Calculated properties

We ran DFT (PBEsol) on Pt$_{2}$Si (I4/mmm) (at 5 gigapascals) and found that its lowest optical phonon at the zone centre (negative if imaginary) is 146.2 cm⁻¹.
When A15 SnNb$_{3}$ (Pm$\bar{3}$n) is calculated with LAK, the volume is 19.7 Å³/atom. In experiments on it, the volume is 18.42 Å³/atom (diffraction).